DFT results

formula & space group & system & functional & remark & mean atomic volume [Å³/atom] & experimental value \\
\hline
ordered Mg0.4Zn0.6S0.4Se0.6 & Imm2 & +2% biaxial strain in the (010) plane & r2SCAN & - & 23 & - \\
LiTaO3 & Fd-3m & - & r2SCAN & - & 14 & LiTaO3 (R3c): volume 10.57 Å³/atom (293 K, diffraction) \\
Ag2FeCuSb2O8 & P-4 & - & PBEsol & - & 14 & - \\
BaBiCs & P4/nmm & at 3 GPa & PBEsol & - & 44 & - \\
Au3CoIn2Sn3 & P3m1 & - & r2SCAN & not the ground state & 23 & - \\
Zr3TaC2 & Pm & - & PBEsol & - & 16 & - \\
MnP-type GePd & Pnma & -3.6% biaxial strain in the (001) plane & r2SCAN & - & 16 & unstrained GePd (Pnma): volume 15.75 Å³/atom (diffraction) \\
Al2C2N3Si3 & R3m & at 16 GPa & PET-OMat-S (machine-learned potential) & - & 8 & - \\
BGaSb2Si4 & I-4 & - & PBEsol & - & 21 & - \\
CuNi3Pt4 & P4/mmm & +2% uniaxial strain along [001] & PBEsol & - & 13 & - \\
N2Ra & C2/c & -1.5% biaxial strain in the (010) plane & r2SCAN & - & 20 & - \\
Ca2LuNi7P3 & I-4m2 & - & HSE06 & - & 15 & - \\